DFT results

[r2SCAN+rVV10] Cd5SeS4 (space group #36), (0 1 0) face: ionization potential (semilocal DFT) = 6.18 eV, electron affinity χ from a semilocal functional = 4.73 eV
[r2SCAN+rVV10] Zn2Au4Dy3 (space group #62): E_f = -0.80 eV per atom
[r2SCAN] TlHgPr (space group #194): average volume per atom = 27.3 A^3/atom
[r2SCAN+rVV10] PbZnLi6 (space group #166): E_f = -0.23 eV per atom
[r2SCAN] ZrNiSi2 (space group Cmcm): average volume per atom = 14.5 A^3/atom
[r2SCAN] HeNb4Co6Si2 (space group Amm2), no spin: ρ = 8.29 g/cm^3, cohesive energy Ec = 4.91 eV per atom, total DOS at the Fermi energy = 0.831 per eV per atom
[r2SCAN] V2MgO5 (space group #63), (0 2 3) face: energy of adsorption of CO using the density functional chosen for this attempt = -0.88 eV
[rev-vdW-DF2] AsS2 (space group #12): total magnetic moment per atom = 0.00 μB per atom
[r2SCAN+rVV10] Ag2ZnSiTe4 (space group I-4): ρ = 5.80 g/cm^3, E_hull (compound itself excluded from the hull) = 1 meV/atom, cohesive energy Ec = 3.05 eV per atom
[G0W0 from r2SCAN (with r2SCAN's spin-orbit coupling added)] Lu2WO6 (space group P2/c): calculated Eg,dir − Eg (G0W0+SOC) = 0.00 eV
[r2SCAN] InBiO4 (space group #13), (1 1 1) face: ionization potential = 6.14 eV
[r2SCAN+rVV10, against HSE06's band edges] In2Cu2Te3S (space group #5), Al in an interstitial position: deepest defect transition level, from the nearer of the VBM and CBM = 0.10 eV
[r2SCAN] tantalum monosulfide (space group #225): E_f = -0.20 eV per atom
[the study of a defect in HSE06 (with r2SCAN's lattice and size correction)] Ga7ScN8 (space group #8), Nb atom occupying a Ga lattice site: HSE06 donor charge transition level below the conduction band minimum = 0.31 eV, HSE06-calculated depth ΔE of the deepest defect level from the closer of Ec and Ev = 0.81 eV
[r2SCAN+U] beta-MoO3 (space group P21/c): energy to create one oxygen vacancy on a crystal facet = 2.23 eV
[r2SCAN+rVV10] ZnCdMg2Se4 (space group #121): average volume per atom = 25.6 A^3/atom
[r2SCAN] monoclinic Gd2O3 (space group C2/m): average volume per atom = 14.5 A^3/atom [measured: Gd2O3 (Ia-3): volume 15.80 Å³/atom (293 K, diffraction)]
[r2SCAN] Y2Zn3 (space group Immm), (110) surface: work function φ = 4.14 eV
[r2SCAN] MnFe6Co (space group R-3m): B0 = 166 GPa
[RPBE] Sc5HfN5 (space group Cm), (10-1) surface: RPBE Ead(CO) = -2.76 eV
[r2SCAN] Sc6As2S (space group #189), (10-10) face: ΔE_ads of undissociated NH3 at the r²SCAN level = -0.99 eV
[r2SCAN+U] CuMn6P7O24 (space group #11), neutral O vacancy: ΔM_tot per vacancy = 0.00 Bohr magnetons
[r2SCAN] Ga4Co2Mn (space group #166), (01-12) face: E_surf = 1.54 J m-2
[r2SCAN] Mg2Fe2Ge2N (space group C2/m): B0 = 100 GPa